Computed values

With GGA-PBEsol, we obtain for Y2C (R-3m) (-3% uniaxial strain along [0001]) a phonon-limited resistivity at 300 K of 58.3 μΩ cm. Experimentally, unstrained Y2C (R-3m) has a resistivity of 217 μΩ cm (polycrystal, 300 K).
With r²SCAN, we obtain for NbTaMo (I4mm) (on the lattice of NbWMo) a phonon-limited resistivity at 300 K of 9.4 μΩ cm.
Calculations on fluorite-type LuH2 (Fm-3m) (at 8 GPa) with GGA-PBEsol yield a phonon-limited resistivity at 300 K of 10.5 μΩ cm. Experiment gives LuH2 (cubic fluorite, Fm-3m) at ambient pressure a resistivity of 9.3 μΩ cm (295 K, four-probe resistivity).
With GGA-PBEsol, we obtain for ScAuGe (P6_3mc) (remark: doubtful) a phonon-limited resistivity at 300 K of 53.5 μΩ cm. In experiments on ScAuGe (P63mc), the resistivity is 60 μΩ cm (polycrystal, 300 K).
Calculations on rock-salt ZrC (+3% biaxial strain in the (001) plane) with GGA-PBEsol yield a phonon-limited resistivity at 300 K of 20.5 μΩ cm. In the lab, unstrained ZrC (Fm-3m) shows a resistivity of 42 μΩ cm (298 K).
Calculations on B20 PtAl (P213) with GGA-PBEsol yield a phonon-limited resistivity at 300 K of 24.8 μΩ cm. In experiments on PtAl (P213), the resistivity is 51 μΩ cm (cubic chiral B20 (FeSi type), single crystal, 300 K, electrical transport).
With GGA-PBEsol, we obtain for CaPt5 (P6/mmm) a phonon-limited resistivity at 300 K of 17.5 μΩ cm.
With GGA-PBEsol, we obtain for bcc Ta (-0.75% biaxial strain in the (001) plane) a phonon-limited resistivity at 300 K of 12.2 μΩ cm. When unstrained Ta (Im-3m) is measured, the resistivity is 13 μΩ cm (293 K).
Calculations on NbMo (P4/mmm) (3 + 3 superlattice) with GGA-PBEsol yield a phonon-limited resistivity at 300 K of 6.0 μΩ cm.
Calculations on CuAl2-type Ta2Ni (I4/mcm) with GGA-PBEsol yield a phonon-limited resistivity at 300 K of 46.2 μΩ cm.
With r²SCAN, we obtain for rock-salt ScAs (Fm-3m) (+1.2% biaxial strain in the (001) plane) a phonon-limited resistivity at 300 K of 19.6 μΩ cm. Measurements on unstrained ScAs (Fm-3m) find a resistivity of 219 μΩ cm (powder, 300 K, four-lead).
Calculations on CaIn2 (P6_3/mmc) with GGA-PBEsol yield a phonon-limited resistivity at 300 K of 26.1 μΩ cm.
With GGA-PBEsol, we obtain for ordered Nb0.25Ta0.75 (P4/mmm) (on the lattice of NbMo3) a phonon-limited resistivity at 300 K of 10.2 μΩ cm.
Calculations on C15 LaNi2 with r²SCAN yield a phonon-limited resistivity at 300 K of 33.6 μΩ cm.
Calculations on hcp Cd (-1.5% biaxial strain in the (10-10) plane) with GGA-PBEsol yield a phonon-limited resistivity at 300 K of 7.0 μΩ cm. Experimentally, unstrained Cd (P63/mmc) has a resistivity of 7.7 μΩ cm (273 to 373 K).
Calculations on B2 ScAg (at 2.5 GPa) with r²SCAN yield a phonon-limited resistivity at 300 K of 18.3 μΩ cm.
Calculations on AuCu3-type ScIn3 (Pm-3m) with r²SCAN yield a phonon-limited resistivity at 300 K of 15.3 μΩ cm.
With GGA-PBEsol, we obtain for D022 NbGa3 (+1.5% biaxial strain in the (001) plane) a phonon-limited resistivity at 300 K of 25.9 μΩ cm.
Calculations on fcc Pt (+2.4% biaxial strain in the (001) plane) with GGA-PBEsol yield a phonon-limited resistivity at 300 K of 9.4 μΩ cm. In the lab, unstrained Pt (Fm-3m) shows a resistivity of 10.5 μΩ cm (bulk).
With GGA-PBEsol, we obtain for Ga3N2P (P3m1) (remark: doubtful) a phonon-limited resistivity at 300 K of 26.6 μΩ cm.
Calculations on PtCuAl (P3m1) with GGA-PBEsol yield a phonon-limited resistivity at 300 K of 8.5 μΩ cm.
With r²SCAN, we obtain for TiW2Al (P4/mmm) a phonon-limited resistivity at 300 K of 17.4 μΩ cm.
With GGA-PBEsol, we obtain for fluorite-type PtGa2 (Fm-3m) (remark: doubtful) a phonon-limited resistivity at 300 K of 10.9 μΩ cm. Measurements on PtGa2 (Fm-3m) find a resistivity of 19.05 μΩ cm (single crystal, 293 K, four-probe).
With GGA-PBEsol, we obtain for HfN (P63/mmc) (on the lattice of NbN) a phonon-limited resistivity at 300 K of 10.7 μΩ cm. In experiments on unstrained HfN (Fm-3m), the resistivity is 33 μΩ cm (295 K, handbook value).